Calculated properties

crystal; symmetry; case; experiment; functional; remark; result
trigonal Ag₃PO₄; P-3m1; uniaxial [11-20] strain of -0.5%; -; GGA-PBEsol; without LO-TO splitting; highest Γ-point phonon frequency 974 cm⁻¹
TlNaTeBr4Cl2; C2; on the lattice of KNaTeBr4Cl2; -; HSE; -; "average nearest-neighbour interatomic distance 2.728 Å; avg. NN distance at the Tl site (6 neighbors) 3.327 Å"
rhombohedral CdAlAsS; R3m; -; -; PET-OMAD-S (machine-learned potential); -; V/N 23.5 Å³ per atom
SrCd4; I4/mmm; -; -; rev-vdW-DF2; -; density of states within about 0.2 eV of the Fermi energy 0.524 states/eV per atom
trigonal ZrPtSe₂Te₂; P3m1; -; -; rVV10; without LO-TO splitting; highest Γ-point phonon frequency 223 cm⁻¹
cubic Rb₂NbMnF₆; Fm-3m; -; -; SCAN+rVV10; -; maximum atom-resolved spin moment 4.557 μB
VRh2Ir; P4/mmm; -; -; GGA-PBEsol; -; Debye temperature from elastic wave velocities 522.3 K
hexagonal SrO; P6₃/mmc; initialized in the wurtzite phase; SrO (NaCl type, Fm-3m): formation enthalpy -3.068 eV/atom (298 K); TM; -; formation energy per atom -2.72 eV/atom
ZrNi2Cd3; P6/mmm; -; -; DFT-LDA; -; V/N 16.9 Å³ per atom
trigonal SnReS₃Se; P3m1; -; -; vdW-DF2; -; formation energy per atom -0.17 eV/atom
KNa4Br5; R-3m; -; -; GGA-PBEsol; -; "single-crystal elastic constant C13 14.67 GPa; single-crystal elastic constant C33 32.09 GPa; single-crystal elastic constant C44 14.45 GPa; Voigt-Reuss-Hill Poisson ratio ν_VRH 0.268; longitudinal sound velocity v_l (polycrystalline) 3.305 km s⁻¹; polycrystalline transverse sound velocity 1.861 km s⁻¹"
tetragonal CdAl₂GeN₄; I-42m; -; -; N12; -; "single-crystal elastic constant C13 150.6 GPa; single-crystal elastic constant C33 238.1 GPa; single-crystal elastic constant C44 138.5 GPa; Voigt-Reuss-Hill Poisson ratio ν_VRH 0.277; longitudinal sound velocity v_l (polycrystalline) 7.668 km s⁻¹; polycrystalline transverse sound velocity 4.256 km s⁻¹"
tetragonal Sr₂PtZn; P4/mmm; -; -; GGA-PBEsol; -; bulk resistivity at room temperature 20.8 μΩ-cm
triclinic Mo₃WO₁₂; P1; -; -; HSE; -; calculated VBM–CBM gap 2.84 eV
Mg2Cd3O5; I4/mmm; -; -; DFT-LDA; doubtful: it includes the strain energy of another functional's geometry; formation energy per atom -1.95 eV/atom
tetragonal Al₃As₂Sb; I-4m2; -; -; TASK; -; calculated VBM–CBM gap 2.10 eV
rutile SnO₂; -; at 15 GPa; SnO2 (P42/mnm) at ambient pressure: volume 11.91 Å³/atom (diffraction); rigid-ion Morse (force field); -; V/N 11.3 Å³ per atom
CuAlF6; R-3; -; -; HSE; without LO-TO splitting; highest Γ-point phonon frequency 657 cm⁻¹
trigonal Pb₂SnSe₂Te; P-3m1; (10-10) plane strained biaxially by +1.5%; -; DFT-LDA; -; calculated VBM–CBM gap 0.00 eV
LiCdSeCl; R3m; -; -; PET-OMAD-S (machine-learned potential); without LO-TO splitting; highest Γ-point phonon frequency 303 cm⁻¹
tetragonal MgZr₂Rh; P4mm; at 4.5 GPa; -; HSE; -; calculated VBM–CBM gap 0.00 eV
ThCr2Si2-type SrCo₂Si₂; I4/mmm; (001) plane strained biaxially by +0.5%; -; r²SCAN; without LO-TO splitting; highest Γ-point phonon frequency 396 cm⁻¹
monoclinic AlNbO₄; -; -; -; r²SCAN; -; formation energy per atom -3.16 eV/atom
orthorhombic BAlAs₂; Pmm2; (001) plane strained biaxially by +1.5%; -; DFT-LDA; -; calculated smallest direct gap 0.193 eV
MgCdZn5O7; R3m; -; -; PBEsol+U; -; V/N 11.5 Å³ per atom
orthorhombic TaNb₄Mo; Cmmm; uniaxial [100] strain of +2%, laterally clamped; -; DFT-LDA; -; density of states within about 0.2 eV of the Fermi energy 1.262 states/eV per atom
trigonal CdSiTeO₆; P312; -; -; GGA-PBEsol; -; ε_s 10.7
In2Ga2N3As; Pmm2; +3.6% biaxial strain in the (010) plane; -; GFN1-xTB (tight binding); -; "elastic strain energy 18.16 meV atom⁻¹; average in-plane stress (tensile positive) 4.410 GPa"
tetragonal PdNiGe; P4/nmm; -; -; DFT-LDA; -; density of states within about 0.2 eV of the Fermi energy 0.157 states/eV per atom
Hf5BN4; I4/m; -; -; GGA-PBEsol; -; lowest Γ-point phonon frequency excluding acoustic modes (imaginary reported as negative) 127.2 cm⁻¹
orthorhombic Fr₂Rb₆TeSe₃; Fmm2; -; -; MS0; -; V/N 48.4 Å³ per atom
GaGeSbSe4; R3m; on the lattice of ScGeSbSe4; -; r²SCAN; -; density of states within about 0.2 eV of the Fermi energy 0.096 states/eV per atom